Computed values

P3-type NaVS$_2$; PET-OMat-S (machine-learned potential) (remark: not the ground state); E$_{form}$ -1.0 eV per atom
NbRu$_2$Al$_3$ (#123); r2SCAN; lattice parameter along the a axis 2.983 Å; lattice parameter c 9.712 Å; ρ 7.227 g cm⁻³; ⟨d$_{NN}$⟩ 2.593 Å; shortest Al–neighbor distance in the first coordination shell 2.519 Å; distance from Al to its farthest first-shell neighbor 2.983 Å
Nb$_4$W$_2$CoAg (#166); MACE-MPA-0 (machine-learned potential) (remark: without LO-TO splitting); highest optical phonon frequency at Γ 191 cm-1
Ni$_7$Zn$_3$ (#12); MACE-MPA-0 (machine-learned potential); mean atomic volume 12 A^3/atom
CaNiO$_3$ (#186); r2SCAN+rVV10; mean atomic volume 11 A^3/atom
RbBiSTe (#160); HSE06; CBM effective mass 0.19 m_0
Ba$_2$ScNbO$_6$ (#38), (010) biaxial strain, ε = -4.5%; LDA; reciprocal of the direction-averaged inverse hole effective mass 0.806 m_0
SnO2 (Ama2); r2SCAN; mean atomic volume 23 A^3/atom [observed: SnO2 (P42/mnm): volume 11.92 Å³/atom (diffraction)]